Calculated properties

Formula & Space group & Case & Method & Cell volume per atom [Å^3/atom] & experimental value \\
\hline
metatelluric acid & P2$_{1}$2$_{1}$2$_{1}$ & -1.5% biaxial strain in the (001) plane & r2SCAN+D3(BJ) & 10.8 & - \\
SnSiO4 & Cmmm & +3% biaxial strain in the (010) plane & rigid-ion Morse (force field) & 10.6 & - \\
CGeSn$_{2}$ & P3m1 & - & DFT (LDA) & 21.4 & - \\
strontium titanate & Imma & -2.4% biaxial strain in the (001) plane & DFT-PBE & 11.8 & unstrained SrTiO3 (Pm-3m): volume 11.91 Å³/atom (diffraction) \\